According to B3PW91, RbHgF (P4/nmm) has a calculated direct band gap of 2.874 eV. At the HSE level, GaAlIn4N6 (Pm) (uniaxial strain ∥ [100]: -1%) shows a calculated direct band gap of 1.294 eV, an E_strained − E_unstrained of 0.859 meV per atom and a uniaxial stress σ (positive in tension) of -1.974 GPa. According to GGA-PBEsol, Bi2ScNaO6 (R3) ((0001)-plane biaxial strain: +3%) has a calculated direct band gap of 0.568 eV. At the HSE level, AgBiF4 (I41/amd) shows a calculated direct band gap of 5.011 eV. According to RS-DDH, orthorhombic lanthanum scandate (Pnma) has a calculated direct band gap of 6.316 eV. Experimentally, it has a band gap of 6.0 eV (onset of optical conductivity). According to SG4, SiSSe (Ima2) (external pressure of 8 GPa) has a calculated direct band gap of 2.084 eV. According to r²SCAN, Sc2InN3 (P-3m1) (-0.5% uniaxial strain along [0001]) has a calculated direct band gap of 2.515 eV. According to GGA-PBEsol, SnSr4Se5 (R-3m) has a calculated direct band gap of 1.451 eV. At the GGA-PBEsol level, Cd4MgSSe4 (R3m) (keeping the MgZn4SSe4 lattice) shows a calculated direct band gap of 1.090 eV. According to PBEsol+D3(BJ), Mg2SiGeAs4 (I-4) has a calculated direct band gap of 1.086 eV. According to revPBE0, silicon diselenide (Ibam) (external pressure of 6 GPa) has a calculated direct band gap of 3.418 eV. At the HISS level, Zn2SnCs2Te4 (C2/m) shows a calculated direct band gap of 1.609 eV and an orientationally averaged effective hole mass (harmonic average) of 0.706 mₑ.